According to r2SCAN, Tm26S33 in Cm has a root-mean-square Fermi velocity of 4.28 10⁵ m/s and a ratio of the middle to the lowest plasma frequency of 6.2. According to HSEsol, stannite Ag2CdGeSe4 in I-42m has an energy of formation of -0.38 eV/atom. According to r2SCAN+rVV10, the (01-12) surface of Ca4Zn2Te3 in P-3m1 has a surface energy of 0.61 J/m2. At the r2SCAN level, Pr2MgNiO6 in P21/m shows a volume of 11.4 Å³/atom. According to r2SCAN+U, Ag2NiTeO6 in Imma has a volume of 12.5 Å³/atom. At the isotropic Eliashberg theory in r2SCAN level, ScHfC2 in R-3m shows a superconducting temperature by isotropic Eliashberg theory in r2SCAN of 0.8 K. According to r2SCAN, PbP in I4mm has a volume of 25.2 Å³/atom. According to PBEsol, ScNb5Sn2 in P-4m2 has an energy of formation of -0.20 eV/atom. At the r2SCAN+rVV10 level, ordered Ga0.25Al0.75Sb in P-43m (temperature: 300) shows a lattice thermal conductivity along c at 300 K by the Boltzmann equation in r2SCAN of 40.93 W/(m K). At the r2SCAN level, K3Ba4AgHf4Ta4O24 in P-43m shows a shear modulus of 113 GPa and a Young's modulus of 283 GPa. According to r2SCAN, at 300 K with vibrations, Ni3ZnAlGe5 in Immm has a volume at 300 K with vibrations by r2SCAN of 14.97 Å³ per atom. According to r2SCAN+rVV10, Na2MgSiS4 in C2/c has a volume of 21.6 Å³/atom. According to vdW-DF-cx, sodium sulfhydrate in P4/nmm has a net moment of 0.00 μB/atom. According to HSE06, CuBO3 in Pnma (temperature: 300) has a lattice thermal conductivity along c at 300 K by the Boltzmann equation in HSE06 of 3.64 W/(m K). According to r2SCAN+rVV10, Ba2ErTaO6 in I4/m has a volume of 14.8 Å³/atom. According to HSE06, gadolinium sesquioxide in C2/m has a computed band gap of 5.25 eV. Experiment gives Gd2O3 (cubic, Ia-3) a band gap of 5.4 eV. According to rev-vdW-DF2, Sr3La3Bi2Se4 in P-3m1 has a volume of 31.9 Å³/atom. According to r2SCAN, Sc8CO7 in Fm-3m has an energy of formation of -2.92 eV/atom. At the r2SCAN level, NaBiO2 in C2/c shows a bulk modulus of 48 GPa. At the r2SCAN level, BaSnGe in Pnma shows a computed band gap of 0.45 eV. At the an independent-particle absorption spectrum (r2SCAN, shifted to HSE06's gap) level, SiAs5 in P2/m (gap: HSE06, wavelength: 589, thickness: 500) shows a computed height of the onset of absorption above the band gap of 0.24 eV, a refractive index at 589 nm of 4.09 and a birefringence at 589 nm of 0.446. According to r2SCAN+rVV10, a (10-12)-oriented KAcS2 surface in P63/mmc has a surface energy of 0.67 J/m2. According to r2SCAN, MgIn in Fd-3m has a mean ε2 of the transitions between bands from 800 to 2500 nm of 48.5, a mean absorption of a small sphere in water from 700 to 1350 nm of 1.2 μm² per μm³ and a mean absorption of a small sphere in water from 400 to 700 nm of 5.8 μm² per μm³. According to the Boltzmann equation for a metal (on r2SCAN's electron-phonon coupling, with PBEsol's spin-orbit correction), beta-Sn in I41/amd has a mean free path of electrons at 300 K in r2SCAN, with any correction for spin-orbit coupling of 8.6 nm, a phonon-limited resistivity at 300 K in r2SCAN, with any correction for spin-orbit coupling of 11.26 μΩ cm, a resistivity at 300 K of a square wire 8 nm wide in r2SCAN, with any correction for spin-orbit coupling of 13.9 μΩ cm, a Drude lifetime of the electrons at 300 K of 5.5 fs, a ratio of the highest to the lowest resistivity by direction in r2SCAN, with any correction for spin-orbit coupling of 1.68 and a phonon-limited resistivity at 300 K along the best direction in r2SCAN, with any correction for spin-orbit coupling of 9.74 μΩ cm. At the r2SCAN+U level, Lu3CuO6 in P-1 shows a free path beyond which half of the heat is carried at 300 K by the Boltzmann equation in r2SCAN+U of 102.3 nm, a mean lattice thermal conductivity with one isotope of each element at 300 K by the Boltzmann equation in r2SCAN+U of 7.67 W/(m K) and a share of the heat-carrying phonons' scattering that is by four-phonon collisions at 300 K by the Boltzmann equation in r2SCAN+U of 6.0 %. According to a fit to the RPA's screening (on r2SCAN's bands), cubic barium metastannate has an inverse range of the screening of 1.43 Å⁻¹. According to r2SCAN, Hf3Co2Cu2Bi4 in P-4m2 has a bulk modulus of 103 GPa. According to harmonic phonons (r2SCAN+U, with PBEsol+U's Born charges), gillespite (BaFeSi4O10) (element: Fe) has a lowest optical phonon at Γ (negative if imaginary) by r2SCAN+U of 29 cm⁻¹, a highest phonon at Γ without the LO shift by r2SCAN+U of 1284 cm⁻¹, a lowest phonon among the waves that double the cell (negative if imaginary) by r2SCAN+U of -21 cm⁻¹, a most imaginary phonon (negative, or 0 if there is none) by r2SCAN+U of -21 cm⁻¹ and a top of the phonon spectrum by r2SCAN+U of 1284 cm⁻¹. At the r2SCAN level, a (017)-oriented Ni2RhIr2 surface in Immm shows a work function of 4.94 eV. At the r2SCAN+rVV10 level, MgCuSb in I-4c2 shows a volume of 19.4 Å³/atom. Experiment gives MgCuSb (F-43m) a volume of 19.55 Å³/atom (diffraction). According to r2SCAN, Hf2Zr2CuHg in P4/mmm has a shear modulus of 49 GPa and a Young's modulus of 128 GPa. At the Boltzmann equation in r2SCAN level, chalcopyrite cadmium germanium diarsenide in I-42d (temperature: 300, grain: 50) shows a mean lattice thermal conductivity at 300 K by the Boltzmann equation in r2SCAN of 7.33 W/(m K), a lattice thermal conductivity in its worst direction at 300 K by the Boltzmann equation in r2SCAN of 7.27 W/(m K), a ratio of the best direction's lattice thermal conductivity to the worst's at 300 K by the Boltzmann equation in r2SCAN of 1.03, a mean width of the phonons, as a share of their frequency, at 300 K by the Boltzmann equation in r2SCAN of 1.30 %, a share of the lattice thermal conductivity that is tunnelling between modes at 300 K by the Boltzmann equation in r2SCAN of 1.63 % and a mean lattice thermal conductivity in r2SCAN at 300 K in grains of 50 nm of 2.3 W/(m K). As measured, it has a thermal conductivity of 4.8 W/(m K) (chalcopyrite, 300 K).